Task: estimate the HISS result for Al5N2Sb2P in Cm, monoclinic.
Answer: V/N 18 Å³/atom

Experimentally, NiAl (Pm-3m) has a volume of 11.96 Å³/atom (diffraction).
Q: What does r2SCAN+SOC give for NiAl in Pmmn?
A: The V/N is 12 Å³/atom.

Task: estimate the rev-vdW-DF2 result for the Sr-Cd-Sn compound Sr2CdSn3 in Cm, monoclinic.
Answer: V/N 31 Å³/atom

Q: What does DFT-r2SCAN give for the Ta-W-Mo-Pt compound Ta4WMoPt2 in Amm2, orthorhombic?
A: The V/N is 17 Å³/atom.

Measurements on unstrained CrB4 (Immm) find a volume of 7.48 Å³/atom (293 K, diffraction).
Q: What does r2SCAN+rVV10 give for the chromium boride CrB4 in Immm, orthorhombic (biaxially strained by -0.8% in the (001) plane)?
A: The V/N is 7 Å³/atom.

Q: What does SG4 give for Al3BN2As2 in Cm, monoclinic?
A: The V/N is 14 Å³/atom.

Q: What does LAK give for Tl2SBr5Cl in I4mm, tetragonal?
A: The V/N is 31 Å³/atom.

Q: What does DFT-HSE06 give for the Ti-Rh-Au compound TiRhAu in C2/c, monoclinic?
A: The V/N is 15 Å³/atom.

Q: What does DFT-PBEsol give for Cd3ZnO4 in P-43m?
A: The V/N is 15 Å³/atom.

Q: What does DFT-r2SCAN give for AlGaNP in Pmc21, orthorhombic (at a pressure of 3 GPa)?
A: The V/N is 15 Å³/atom.

Task: estimate the MACE-MPA-0 (machine-learned potential) result for the Zr-Fe-Co compound ZrFe3Co2 in Imm2, orthorhombic.
Answer: V/N 13 Å³/atom

Task: estimate the EAM (force field) result for the Ta-Fe-Co-Pd compound Ta2FeCoPd4 in Cmmm, orthorhombic (remark: doubtful: it relaxed to a cell whose proportions differ from the given one's by over 8%).
Answer: V/N 15 Å³/atom